Simulation summary

crystal  symmetry  lab value  method  result
Sc₄ZnGa  P4mm, no. 99  -  DFT-r2SCAN  maximum atomic magnetic moment μ_max 0.32 μB; net magnetization 0.19 T; Fermi-level spin polarization magnitude 47 %; FM stabilisation energy against the most favourable competing order 3 meV per magnetic atom
EuPbBi₂  P4/mmm, no. 123  -  r2SCAN+rVV10  maximum atomic magnetic moment μ_max 6.88 μB; net magnetization 0.00 T; Fermi-level spin polarization magnitude 0.0 %; FM stabilisation energy against the most favourable competing order -21 meV per magnetic atom
Ce₃V₂N₆  I4/mmm, no. 139  -  DFT-r2SCAN  maximum atomic magnetic moment μ_max 0.64 μB; net magnetization 0.00 T; Fermi-level spin polarization magnitude 0.0 %
Ba₂La₂Co₄O₁₁  Pmmm, no. 47  -  r2SCAN+U  maximum atomic magnetic moment μ_max 2.86 μB; net magnetization 0.00 T; FM stabilisation energy against the most favourable competing order -140 meV per magnetic atom
NiPdF4  P-421m  -  r2SCAN+U  maximum atomic magnetic moment μ_max 1.74 μB; net magnetization 0.00 T; FM stabilisation energy against the most favourable competing order -46 meV per magnetic atom
EuGd₂O₄  Cmcm, no. 63  EuGd2O4 (Pnma): saturation moment per atom = 3 μB (powder, in a saturating field, DC magnetization down to 2 K)  DFT-PBE  maximum atomic magnetic moment μ_max 6.75 μB; net magnetization 0.00 T; Fermi-level spin polarization magnitude 0.0 %; FM stabilisation energy against the most favourable competing order -19 meV per magnetic atom
KPdVF₆  R3, no. 146  -  r2SCAN+U  maximum atomic magnetic moment μ_max 1.52 μB; net magnetization 0.00 T; FM stabilisation energy against the most favourable competing order -4 meV per magnetic atom
RbCu₂F₆  I4₁/amd, no. 141  -  DFT-r2SCAN  maximum atomic magnetic moment μ_max 0.98 μB; net magnetization 0.00 T; Fermi-level spin polarization magnitude 0.0 %; FM stabilisation energy against the most favourable competing order -41 meV per magnetic atom